First-principles data

In substituting for Li in Na2LiSbO4 in P-6m2 (under -1% of biaxial strain in the (0001) plane (on the ordered crystal's own axes), 1 in 4) was studied in PBE+D3 (remark: doubtful: it includes the strain energy of another functional's geometry), where its substitution energy E$_{sub}$ equals -0.7 eV.

Tin replacing molybdenum ($\mathrm{Sn_{Mo}}$) (site 2 of 2) in delta-molybdenum mononitride in P6$_{3}$mc (1 in 16) was studied in DFT (r2SCAN), where its a-axis length equals 5.751 Å, its cell length c equals 5.709 Å, its mean dopant–neighbour distance over the 6 closest atoms equals 2.301 Å and its volumetric strain based on volume per atom equals 1.774 %.

A neutral sulfur vacancy defect ($\mathrm{Vac_{S}}$) in ordered WS$_{0.5}$Se$_{1.5}$ in P3m1 (24-atom cell) was studied in GFN1-xTB (tight binding), where its calculated E$_{LUMO}$ − E$_{HOMO}$ equals 0.137 eV.

Within DFT-PBE, a ferroelectric lithium metatantalate(11$\bar{2}$0) slab in R3c (10.3 Å film) is found to have an ionization potential (IP) of 6.8 eV.

Within HSEsol, nitrogen replacing oxygen ($\mathrm{N_{O}}$) (5-fold site) in double perovskite strontium copper tellurate (16.7% N) is found to have a calculated E$_{LUMO}$ − E$_{HOMO}$ of 1.589 eV, a total spin moment m$_{s}$ of the cell of 2 Bohr magnetons and a maximum atom-resolved spin moment of 0.730 Bohr magnetons.

A 2D sheet of ordered WTe$_{0.25}$S$_{1.75}$ was studied in RPBE (remark: doubtful: it includes the strain energy of another functional's geometry), where its enthalpy of mixing from the two-dimensional end members WTe$_{2}$ and WS$_{2}$ of the same structure type equals -0.545 meV atom⁻¹.

Within DFT-PBE, HfTa$_{2}$O$_{6}$ in P$\bar{3}$m1 is found to have an electronic density of states near the Fermi level (within about 0.2 eV) of 0.288 states/eV per atom.

Within DFT-PBE, Sr$_{2}$ZrTiO$_{6}$ in Fm$\bar{3}$m is found to have a calculated density of 5.108 g/cm^3, an average nearest-neighbour interatomic distance of 2.161 Å, an a-axis length of 8.111 Å, a mean interatomic distance between titanium and its 6 nearest neighbouring atoms of 1.970 Å and a mean interatomic distance between zirconium and its 6 nearest neighbouring atoms of 2.085 Å.

A 2D sheet of rhombohedral bismuth triselenide (1 layer) was studied in PBE+D3(BJ), where its average nearest-neighbour interatomic distance equals 2.901 Å, its thickness t measured between outermost atomic centres equals 7.040 Å and its a-axis length equals 4.124 Å.

Within PW91, a Hg$_{2}$PBr(11$\bar{2}$0) slab in R3m (8.7 Å film) is found to have a conduction band minimum below the vacuum level of 4.1 eV.

In the lab, PtSi (Pnma) shows a work function of 5.4 eV (300 K). Within DFT (LDA), an orthorhombic platinum monosilicide(100) slab (11.3 Å film) is found to have a work function of 5.2 eV.

Within DFT-PBEsol, CdMgZn$_{2}$Te$_{4}$ in Pm is found to have a bulk modulus B of 43 GPa.

Within DFT-PBEsol, a WGeSi(110) slab in I4mm (11.5 Å film) is found to have a work function of 4.4 eV.

A sheet of In6TeSe3S2 was studied in SevenNet-0 (machine-learned potential), where its average in-plane Young's modulus of the sheet equals 35.04 N/m.

Ga substituting for Al in AlBNP in P3m1 (1 in 9) was studied in SevenNet-0+D3(BJ) (machine-learned potential), where its substitution energy E$_{sub}$ equals 1.4 eV.

Within DFT (LDA), BaCaTiRuO$_{6}$ in Pmmm is found to have an average volume per atom of 12 Å³ per atom.

Within PET-OMat-S (machine-learned potential), nitrogen replacing selenium ($\mathrm{N_{Se}}$) in rocksalt lanthanum monoselenide in Fm$\bar{3}$m (1 in 16) is found to have a substitution energy E$_{sub}$ of 1.7 eV.

a δ′-niobium(III) nitride(10$\bar{1}$0) slab (7.5 Å film) was studied in DFT-PBEsol, where its electronic density of states near the Fermi level (within about 0.2 eV) equals 0.460 states/eV per atom.

Within WC, a HfTaSi(110) slab in Fmmm (4.5 Å film) is found to have an electronic density of states near the Fermi level (within about 0.2 eV) of 0.748 states/eV per atom.

Measurements on bulk TaNO (P21/c) find a smallest direct gap of 2.67 eV (powder, optical). Within DFT (LDA), a β-TaNO(001) slab in P2$_{1}$/c (7.6 Å film) is found to have a calculated direct band gap of 1.767 eV.

GaAlSb2 in Cm was studied in DFT-PBE, where its a-axis length equals 14.57 Å, its length of lattice vector b equals 4.396 Å, its cell length c equals 7.607 Å, its calculated density equals 4.710 g/cm^3, its average nearest-neighbour interatomic distance equals 2.689 Å and its conventional-cell β equals 100.1 °.

The (11$\bar{2}$0) surface of silver subfluoride (Ag$_{2}$F) in P$\bar{3}$m1 (6.1 Å film) was studied in DFT-PBE, where its average nearest-neighbour interatomic distance equals 2.452 Å, its z$_{max}$ − z$_{min}$ of the slab's atomic positions equals 4.574 Å and its shortest interatomic distance equals 2.445 Å.

Within DFT-PBEsol, a neutral chromium vacancy defect ($\mathrm{Vac_{Cr}}$) in MoCrC$_{2}$ in P$\bar{3}$m1 (36-atom cell, from the pure elements) is found to have a formation enthalpy of 5.8 eV.

a rutile-type iridium(IV) oxide(100) slab (6.8 Å film) was studied in DFT (LDA), where its electronic density of states near the Fermi level (within about 0.2 eV) equals 0.720 states/eV per atom.

Nitrogen replacing oxygen ($\mathrm{N_{O}}$) (site 2 of 6) in ordered Hf$_{0.25}$Zr$_{0.75}$O$_{2}$ in Amm2 (6.25% N) was studied in DFT-PBEsol, where its calculated max. energy gap near E$_{F}$ equals 2.786 eV and its calculated E$_{LUMO}$ − E$_{HOMO}$ equals 0.189 eV.

Within DFT-PBEsol, a bismuth oxyselenide(101) slab in I4/mmm (7.4 Å film) is found to have an average nearest-neighbour interatomic distance of 2.320 Å, a z$_{max}$ − z$_{min}$ of the slab's atomic positions of 5.803 Å and a shortest interatomic distance of 2.160 Å.

A 2D sheet of ordered In$_{0.5}$Ga$_{0.5}$Se in R3m (1 layer) was studied in hybrid DFT (HSE06) (remark: doubtful), where its ionization potential (IP) equals 6.6 eV.

Gallium replacing tin ($\mathrm{Ga_{Sn}}$) in dibarium stannate in I4/mmm (1 in 5) was studied in DFT-PBE, where its a-axis length equals 4.207 Å, its cell length c equals 13.40 Å, its mean dopant–neighbour distance over the 6 closest atoms equals 2.057 Å and its volumetric strain based on volume per atom equals -1.081 %.

Within MACE-MPA-0 (machine-learned potential), a corundum-type indium sesquioxide(0001) slab in R$\bar{3}$c (7.3 Å film) is found to have an E$_{surf}$ of 1.1 J m-2.

ordered PbTe$_{0.75}$Se$_{0.25}$ in Pm$\bar{3}$m was studied in PET-MAD-S 1.6 (machine-learned potential), where its average volume per atom equals 34 Å³ per atom.

Within DFT-PBE, a neutral vanadium vacancy defect ($\mathrm{Va_{V}}$) in HfVO$_{4}$ in Cmmm (24-atom cell) is found to have an electronic density of states near the Fermi level (within about 0.4 eV) of 0.226 states/eV per atom, a total spin moment m$_{s}$ of the cell of 0.001 Bohr magnetons and a maximum atom-resolved spin moment of 0.000 Bohr magnetons.

Within DFT (LDA), SrMg$_{3}$ in P6$_{3}$/mmc is found to have an average volume per atom of 28 Å³ per atom.